Simulation summary

HSE06+D3(BJ) gives TaMo4S10 (Cm) a computed electronic band gap of 0.00 eV.
r2SCAN predicts that the (0001) surface of Cr3C2 (R-3c) (6.8 Å thick film) has a computed electronic band gap of 0.18 eV. As measured, bulk Cr3C2 (Pnma) has a band gap of 0 eV (metallic, no gap).
HISS gives the (001) surface of alpha-Mg2C3 (3.7 Å thick film) a computed electronic band gap of 2.48 eV.
HSE06 predicts that the (010) surface of MgZnTe2 (Pna21) (17.7 Å thick film) has a computed electronic band gap of 2.98 eV.
r2SCAN predicts that the (10-10) surface of Zr3Ru2NiGa3 (P-62m) (6.1 Å thick film) has a computed electronic band gap of 0.00 eV.
WC predicts that SrCaScAgTe4 (P2/m) has a computed electronic band gap of 0.28 eV.
r2SCAN+rVV10 gives TiMnSb (P4/nmm) a computed electronic band gap of 0.00 eV.
HSE12 predicts that a (110) thin film of YbIr (approximately 12 Å thick, with Pd on the outermost Ir sites) has a computed electronic band gap of 0.00 eV.
mBEEF predicts that Ge4Se3Te (P21/m) has a computed electronic band gap of 0.92 eV.
TASK gives the (110) surface of Mg3MoN4 (C2/m) (11.2 Å film) a computed electronic band gap of 2.78 eV.
PBEsol predicts that the (100) surface of SrZnAsF (P4/nmm) (4.1 Å film) has a computed electronic band gap of 0.90 eV.
r2SCAN predicts that SrPdGa2 (R-3m) has a computed electronic band gap of 0.00 eV.
HSE06 gives the (11-20) surface of Ti2TaNbC3 (R3m) (6.2 Å thick film) a computed electronic band gap of 0.00 eV.
HSE06 gives the (010) surface of CrRu5 (Cm) (8.0 Å film) a computed electronic band gap of 0.00 eV.
MVS predicts that GeSe (R-3m) (remark: doubtful: the gap is so narrow that the bands may be crossed or inverted) has a computed electronic band gap of 0.11 eV. Experimentally, GeSe (Pnma) has a band gap of 1.0 eV (single crystal, optical absorption).
HSE06 gives the (010) surface of GeSiCSn (Pmm2) (16.9 Å thick film) a computed electronic band gap of 0.00 eV.
HISS predicts that CoRu2PtNi3 (Imm2) has a computed electronic band gap of 0.00 eV.
RS-DDH gives Li2B2Se3S (C2) a computed electronic band gap of 3.16 eV.
AM05 gives the (110) surface of AlN (P42/mnm) (16.8 Å thick film) a computed electronic band gap of 2.52 eV. In experiments on bulk AlN (wurtzite, P63mc), the band gap is 6.23 eV (direct).
HSE06 predicts that the (110) surface of YScIn2N4 (P4mm) (11.7 Å thick film) has a computed electronic band gap of 1.68 eV.
BEEF-vdW predicts that the (11-20) surface of Ga4AlN2As3 (R3m) (7.3 Å thick film) has a computed electronic band gap of 1.12 eV.
r2SCAN+SOC predicts that the (110) surface of Ti2TaNbC4 (P4mm) (8.8 Å thick film) has a computed electronic band gap of 0.00 eV.
HSE06 predicts that La5Ga2 (Ibam) has a computed electronic band gap of 0.00 eV.
HSE06 gives the (110) surface of Y5Bi4Se (I4/m) (20.6 Å film) a computed electronic band gap of 0.00 eV.
HISS predicts that the (11-20) surface of Ga2Al3PAs4 (R3m) (4.0 Å thick film) has a computed electronic band gap of 2.82 eV.
HSE12s gives ZrPd4Zn5 (P4/mmm) a computed electronic band gap of 0.00 eV.
HSE06 gives the (11-20) surface of MgPb2SSe2 (P3m1) (4.1 Å thick film) a computed electronic band gap of 2.94 eV.
HSEsol predicts that MoIr2 (Pnma) has a computed electronic band gap of 0.00 eV.
HISS gives the (11-20) surface of LaRu (P63/mmc) (4.9 Å film) a computed electronic band gap of 0.00 eV.
PBE0 predicts that Al6NP3As2 (Pm) has a computed electronic band gap of 1.52 eV.
HSE06 gives the (010) surface of PbSnS2 (C2/m) (4.1 Å film) a computed electronic band gap of 2.16 eV. Experimentally, bulk PbSnS2 (Pnma) has an optical gap of 1.05 eV.
PBEsol predicts that a (110) thin film of MgZrNi2 (approximately 9 Å thick, with In on the outermost Mg sites) has a computed electronic band gap of 0.00 eV.